Crystal, Space group, Case, Method, Remark, Result, experimental value
tetragonal InYN₂, P4/mmm, -, GGA-PBEsol, -, E_form -0.86 eV atom⁻¹, -
tetragonal Cu₂YLaSb₄, P4mm, (110) plane strained biaxially by -1.2%, GGA-PBEsol, doubtful, elastic strain energy 3.441 meV per atom, -
Ga5AlP5As, Cm, -1% biaxial strain in the (001) plane, GFN1-xTB (tight binding), -, average volume per atom 23.4 Å^3/atom, -
GaAlP2, P3m1, -, PW91, without LO-TO splitting, highest Γ-point phonon frequency 425 cm^-1, -
orthorhombic HfP₂S₆, Fdd2, (001) plane strained biaxially by +1%, TPSS, doubtful, electron effective mass m* 1.75 m_e, -
Mn5C2, C2/c, -3% biaxial strain in the (001) plane, GGA-PBEsol, -, average volume per atom 8.5 Å^3/atom, "unstrained Mn5C2 (C2/c): volume 9.66 Å³/atom (298 K, diffraction)"
cadmium diiodide, -, ultrathin sheet, GGA-PBEsol, -, valence band maximum below the vacuum level 6.29 eV, -
trigonal WHfS₂Se₂, P3m1, -, PBE+D3(BJ), -, unit-cell edge length a 3.386 Å; lattice parameter c 24.82 Å; density ρ 7.877 g/cm^3; nearest-neighbor distance averaged over all atoms 2.521 Å; min. Hf–1NN distance 2.504 Å; largest Hf–ligand distance in the first coordination shell 2.648 Å, -
tetragonal TiHfN₂, P4/mmm, -, MACE-MPA-0 (machine-learned potential), -, single-crystal elastic constant C44 108.7 GPa; νH 0.281; longitudinal sound velocity vl (polycrystalline) 6.776 km/s; polycrystalline transverse sound velocity 3.741 km/s; θD^el 562.1 K, -
hexagonal ZnCu₆Ge, P6̄m2, (0001) plane strained biaxially by -0.8%, LDA, -, density of states within about 0.2 eV of the Fermi energy 0.289 states/eV per atom, -
tetragonal Y₃Si₆N₁₁, P4bm, at 6 GPa, r²SCAN, -, average volume per atom 11.4 Å^3/atom, -
ZnSnS3, P3m1, started as P3m1, PBE+D3(BJ), -, frequency of the lowest Γ-point optical mode (negative values denote imaginary frequencies) 28.69 cm^-1, -
hexagonal TiZr₂C, P6₃/mmc, -, SevenNet-0 (machine-learned potential), -, frequency of the lowest Γ-point optical mode (negative values denote imaginary frequencies) 30.10 cm^-1, -
Ba2ScNbO6, Pmm2, -1.2% biaxial strain in the (010) plane, CHGNet 0.3.0 (machine-learned potential), -, average volume per atom 14.4 Å^3/atom, -
trigonal Al₃YLa₂O₉, P3̄m1, +0.8% strain applied along the [112̄0] axis, r²SCAN, -, orientationally averaged effective hole mass (harmonic average) 0.874 m_e; elastic strain energy 0.774 meV per atom; uniaxial stress (tension positive) 2.906 GPa, -
CrVO4-type VPO4, Cmcm, -, SevenNet-0 (machine-learned potential), not the ground state, average volume per atom 11.3 Å^3/atom, volume 10.65 Å³/atom (diffraction)